DFT results

molybdenum(VI) oxide (MoO<sub>3</sub>) (space group Amm2) was studied in HSE06, where its theoretical direct band gap equals 3.83 eV. In experiments on MoO3 (orthorhombic alpha-MoO3, Pnma), the smallest direct gap is 3.2 eV (nanostructure, diffuse reflectance spectroscopy).
Within HSE06, Ba2RuC18H18Cl6 (space group P-1) is found to have a theoretical direct band gap of 3.40 eV and a theoretical E<sub>g</sub>^SOC of 3.30 eV.
Na9RhSi6O18 (space group R3c) was studied in HSE06, where its theoretical direct band gap equals 4.47 eV and its theoretical E<sub>g</sub>^SOC equals 4.36 eV.
Within HSE06, AlH<sub>6</sub>K<sub>2</sub>Li (space group Fm-3m) is found to have a theoretical direct band gap of 4.10 eV.
KLuW2O8 (space group C2/c) was studied in HSE06, where its theoretical direct band gap equals 5.10 eV.
Within HSE06, BaZnI4 (space group P21/c) is found to have a theoretical direct band gap of 4.02 eV.
Ge<sub>3</sub>O<sub>8</sub>Si (space group P2<sub>1</sub>/c) was studied in r²SCANh, where its theoretical direct band gap equals 4.38 eV, its ρ<sub>calc</sub> equals 5.87 g cm⁻³ and its energy above the convex hull of competing phases equals 48 meV atom⁻¹.
LiAg3Si2O6 (space group P21) was studied in HSE06, where its theoretical direct band gap equals 2.53 eV.
Ba2Si5O12 (space group P213) was studied in r²SCAN0, where its theoretical direct band gap equals 7.92 eV, its theoretical E<sub>g</sub>^SOC equals 7.91 eV, its ρ<sub>calc</sub> equals 4.67 g cm⁻³ and its energy above the convex hull of competing phases equals 99 meV atom⁻¹.
Within HSE06, GeSn<sub>3</sub>Te<sub>4</sub> (space group R3m) is found to have a theoretical direct band gap of 0.33 eV.
Within HSE06, MoS<sub>4</sub>W (space group P-3m1) is found to have a theoretical direct band gap of 1.89 eV. Measurements on Mo0.5W0.5S2 (alloy, 2H, P63/mmc) find a smallest direct gap of 1.94 eV (80 K, reflectance spectroscopy).
BaCu2O4 (space group Fmmm) was studied in HSE06+D3, where its theoretical direct band gap equals 3.05 eV, its theoretical E<sub>g</sub>^SOC equals 2.71 eV, its ρ<sub>calc</sub> equals 5.17 g cm⁻³ and its energy above the convex hull of competing phases equals 31 meV atom⁻¹.
tungsten disulfide (WS<sub>2</sub>) (space group P31m) was studied in HSE06, where its theoretical direct band gap equals 1.10 eV. Experimentally, WS2 (phase not stated) has a smallest direct gap of 2.06 eV (77 K, A exciton transition energy, exciton binding not added).
Within HSE06, Mg2SeS (space group P-4m2) is found to have a theoretical direct band gap of 3.83 eV and a theoretical E<sub>g</sub>^SOC of 3.72 eV.
sperrylite (platinum diarsenide) was studied in HSE06, where its theoretical direct band gap equals 1.44 eV.
Ga<sub>4</sub>In<sub>6</sub>Te<sub>25</sub> (space group P4/m) was studied in HSE06, where its theoretical direct band gap equals 1.51 eV and its theoretical E<sub>g</sub>^SOC equals 1.40 eV.